| crystal | space group | case | measured | method | remark | result |
|---|---|---|---|---|---|---|
| MgV$_4$O$_{10}$ | No. 2 | neutral Vac$_\text{O}$ (site 3 of 5), 30 atoms/cell | - | DFT-HSE06 | - | mean outward shift of the defect site's first shell of neighbours 0.307 Å; largest shift of a host atom 0.547 Å |
| ordered Ba$_{0.75}$Sr$_{0.25}$LaNSe | No. 1 | - | - | DFT-PBEsol | - | formation energy -1.60 eV per atom |
| ordered Ga$_{0.5}$Al$_{2.5}$N$_2$P | No. 8 | S$_\text{P}$ (site 2 of 2), 1/8 substitution | - | r2SCAN+rVV10 | - | calculated widest gap near the Fermi level 0.766 eV; calculated gap between filled and empty levels 0.000 eV |
| (001)-oriented GeO$_2$ surface | No. 12 | 10.6 Å thin film | - | DFT-HSE06 | - | electron affinity 5.01 eV |
| MgCo$_4$Sn$_6$ | No. 121 | - | - | SevenNet-l3i5 (machine-learned potential) | - | elastic constant C44 34.00 GPa; Poisson's ratio (Hill average) 0.347; longitudinal speed of sound in a polycrystal 4.036 km/s; transverse speed of sound in a polycrystal 1.952 km/s; elastic Debye temperature 245.5 K |
| (101)-oriented MgZrN$_2$ surface | No. 141 | 16.0 Å thin film | - | TM | - | ionization energy 4.18 eV |
| (100)-oriented ordered Hg$_{0.2}$Zn$_{0.8}$S$_{0.6}$Se$_{0.4}$ surface | No. 44 | 3.9 Å thin film | - | DFT-r2SCAN | - | ionization energy 5.92 eV |
| SnGe5 | P21/m | - | - | DFT (LDA) | - | calculated band gap 0.00 eV |
| Ti3MoCu2 | P4/mmm | - | - | r2SCAN+SOC | - | volume 14.8 Å³ per atom |
| (11-20)-oriented RbHgTlCl$_6$ surface | No. 149 | 10.2 Å thin film | - | HISS | - | calculated band gap 3.94 eV |
| ilmenite NiTiO3 | R-3 | - | ordered moment = 2.25 μB (for Ni) | DFT-HSE06 | not the ground state | calculated widest gap near the Fermi level 3.939 eV; calculated gap between filled and empty levels 3.939 eV; largest spin moment on one atom 1.713 μB |
| MgLaSn | No. 194 | neutral Mg$_\text{Sn}$, 36 atoms/cell | - | DFT-PBEsol | - | density of states within about 0.4 eV of the Fermi level 0.563 states/eV per atom |
| (11-20)-oriented ScVB$_4$ surface | No. 191 | 9.1 Å thin film | - | DFT-PBEsol | - | work function 4.49 eV |
| NaTi$_5$Se$_8$ | No. 12 | - | - | DFT-PBEsol | - | density of states within about 0.4 eV of the Fermi level 0.648 states/eV per atom |
| ordered Sc$_{0.2}$In$_{0.4}$Ga$_{0.4}$N | No. 8 | Al$_\text{In}$ (site 2 of 2), 1/6 substitution | - | DFT-r2SCAN | - | lattice constant a 11.02 Å; lattice constant b 3.336 Å; lattice constant c 8.226 Å; mean distance from the doped site to its 4 nearest neighbours 1.913 Å; change in volume per atom -2.628 % |
| La$_2$Rh$_3$Co$_2$B$_4$ | No. 69 | neutral Rh$_\text{La}$, pure-element reservoirs, 33-atom supercell | - | DFT-r2SCAN | - | formation energy 1.73 eV |
| (11-20)-oriented ordered Mg$_{0.25}$Zn$_{0.75}$Te surface | No. 156 | 4.3 Å thin film | - | DFT-PBEsol | - | ionization energy 5.73 eV |
| YScIn2N4 | P21/m | (010) surface, 5.0 Å film | - | HISS | - | calculated band gap 1.91 eV |
| YNiCu | - | (110) film, about 9 Å thick (on the ordered crystal's own axes), with Zn for the outermost Cu | - | DFT-PBEsol | - | mean distance to the nearest neighbour 2.464 Å; height between the outermost atoms 7.909 Å; distance from a replaced site to the nearest atom of the rest of the film 2.311 Å |
| TiSn$_3$S$_6$Se$_2$ | No. 166 | Cl$_\text{Se}$, 1/4 substitution | - | DFT-r2SCAN | - | reflectance at 589 nm 26.02 %; refractive index at 589 nm 2.873; extinction coefficient at 589 nm 0.731; refractive index at 193 nm 2.095; extinction coefficient at 193 nm 2.064 |
| NiCO$_5$ | No. 1 | atomically thin sheet, 2L | - | DFT-r2SCAN | doubtful: the run may have ended in a false, metastable or unconverged electronic or spin state | work function 5.11 eV |
| L12 TaRh$_3$ | - | Zr$_\text{Ta}$, 1/8 substitution | - | DFT-PBEsol | - | substitution energy -0.42 eV |
| (110)-oriented AgSnBi surface | No. 107 | 11.9 Å thin film | - | DFT-HSE06 | - | density of states within about 0.2 eV of the Fermi level 0.325 states/eV per atom |
| (100)-oriented CaMnAsH surface | No. 129 | 7.6 Å thin film | - | DFT (LDA) | doubtful | work function 3.39 eV |
| Rb$_2$CdZn$_2$O$_4$ | No. 12 | neutral O$_\text{i}$, pure-element reservoirs, 36-atom supercell | - | r2SCAN+D3(BJ)-ATM | - | formation energy 0.65 eV |
| Sc$_2$Se$_3$ | No. 166 | atomically thin sheet, 1 layer thick | - | rVV10 | - | cleavage energy 0.36 J/m² |
| In6Ga | C2/m | Cd substituting for In (next to 2 Ga and 10 In), 1 in 24 | - | OFR2 | doubtful: it includes the strain energy of another functional's geometry | substitution energy 0.18 eV |
| (110)-oriented Sc$_5$Pd$_4$Zn surface | No. 123 | 9.2 Å thin film | - | DFT-HSE06 | doubtful | density of states within about 0.2 eV of the Fermi level 0.457 states/eV per atom |
| ordered RbTe$_{0.5}$Se$_{0.5}$S$_2$ | No. 1 | - | - | DFT-PBEsol | - | static dielectric constant 17.7 |
| YHfN$_2$ | No. 166 | - | - | r2SCAN+SOC | - | density of states within about 0.2 eV of the Fermi level 0.213 states/eV per atom; mean Fermi velocity 9.110 10⁵ m/s |
| CsGaSe2 | C2/c | - | - | DFT-r2SCAN | - | calculated widest gap near the Fermi level 2.956 eV; calculated gap between filled and empty levels 2.956 eV |
| YScCu$_2$O$_2$Se$_2$ | No. 99 | - | - | DFT-r2SCAN | doubtful | hole mass (harmonic mean over directions) 0.639 m_e |